Calculated properties

Compound & Symmetry & System & Theory & Remark & Result & experimental value \\
\hline
GeSb$_{2}$SeTe$_{3}$ & - & neutral selenium-site vacancy in a sheet, periodic cell with 28 atoms & DFT (LDA) & doubtful & ionisation energy 4.4 eV & - \\
ordered Ge$_{0.5}$SiSn$_{0.5}$C & P3m1, no. 156 & bismuth on the tin site (site 2 of 2), 25% Bi-doped & DFT (r2SCAN) & - & avg. dopant–NN distance (4 neighbors) 2.582 Å & - \\
Ga$_{2}$CO & P3m1, no. 156 & - & DFT (PBE) & - & elastic constant C$_{33}$ 198.9 GPa; elastic constant C$_{44}$ 60.87 GPa & - \\
niobium(V) oxide (Nb$_{2}$O$_{5}$) & Pmmn, no. 59 & (010)-oriented surface, 12.9 Å thick & DFT (PBEsol) & - & specific surface energy 0.7 J m-2 & - \\
SnSi3 & Fmm2 & (100) surface, 8.1 Å film, hydrogen-capped & HSE06@PBE & - & calculated E$_{g}$^dir 1.812 eV & - \\
Al2CTe & R3m & (11-20) surface, 3.6 Å film & WC & doubtful: it includes the strain energy of another functional's geometry & specific surface energy 0.6 J m-2 & - \\
FeCdCl$_{4}$ & C2/m, no. 12 & ultrathin sheet, 2 layers thick & rev-vdW-DF2 & - & magnetization M 0.7 μ_B/atom & - \\
ZnMnTe$_{2}$ & P$\bar{3}$m1, no. 164 & - & DFT (PBE) & - & formation energy from the elements -0.1 eV per atom & - \\
WTaSe$_{4}$ & Cm, no. 8 & ultrathin sheet, 1L & DFT (PBE) & - & electronic DOS in a window of about ±0.2 eV centered on the Fermi energy 0.561 states/eV per atom & - \\
RhCu3 & Cmmm & - & DFT (LDA) & - & electronic DOS in a window of about ±0.4 eV centered on the Fermi energy 0.669 states/eV per atom & - \\
GaCr$_{2}$Nb & Ama2, no. 40 & - & RPBE & - & electronic DOS in a window of about ±0.4 eV centered on the Fermi energy 0.861 states/eV per atom & - \\
zinc sulphide (ZnS) & R3m, no. 160 & silver on the zinc site (site 3 of 4), 1/16 substitution & DFT (PBE) & doubtful: it includes the strain energy of another functional's geometry & substitutional energy 2.3 eV & - \\
delafossite CuInO2 & R-3m & - & DFT (PBE) & - & average volume per atom 14 Å³ per atom & volume = 13.60 Å³/atom (diffraction) \\
CsCdBr3 & P63/mmc & (10-10) surface, 19.8 Å film & DFT (r2SCAN) & - & conduction band minimum below the vacuum level 2.4 eV & - \\
SrSnP & - & (100) film, about 9 Å thick (on the ordered crystal's own axes) & r2SCAN+rVV10 & - & electronic DOS in a window of about ±0.2 eV centered on the Fermi energy 0.307 states/eV per atom & - \\
Ge$_{3}$C & P$\bar{4}$m2, no. 115 & neutral germanium-site vacancy (next to 4 Ge), periodic cell with 32 atoms & DFT (PBE) & - & electronic DOS in a window of about ±0.4 eV centered on the Fermi energy 0.141 states/eV per atom & - \\